DFT results

crystal	symmetry	theory	result	measured
Al1 Na1 Se4 Zn2	R-3m, no. 166	r²SCAN+rVV10	formation enthalpy -0.98 eV per atom	-
Cs2 Ga1 In1 Se4	C2/m, no. 12	r²SCAN+rVV10	relative mass loss Δm/m$_0$ for the first Se removal step 6.2 %	-
Li1 Mn1 Pd2	Fm-3m, no. 225	r²SCAN	site magnetic moment (max.) 4.12 μ_B; magnetisation μ$_{0M}$ 0.96 T; abs(P(E$_F$)) 5 %; energy gain of the FM state over the most stable alternative spin configuration 4 meV per magnetic atom	-
Li1 O4 Sc1 Ti1	Imma, no. 74	r²SCAN	formation enthalpy -3.28 eV per atom	-
Cu1 P3 Sr3 Zn1	R3, no. 146	HSE	computed lowest direct bandgap 1.17 eV	-
Si1 Te1 Zr1	P4/nmm, no. 129	r²SCAN+rVV10	computed bandgap energy 0.00 eV	-
Br1 Hg1 I1	Cmc2$_1$, no. 36	rev-vdW-DF2	computed bandgap energy 1.83 eV	Br1 Hg1 I1 (alloy, Cmc21): band gap = 2.7 eV (approximate absorption edge from UV-vis diffuse reflectance)
Ga1 O2 Tl1	R32, no. 155	HSE	computed lowest direct bandgap 3.60 eV; theoretical density 8.01 g/cm3; energy relative to competing phases -21 meV/atom	-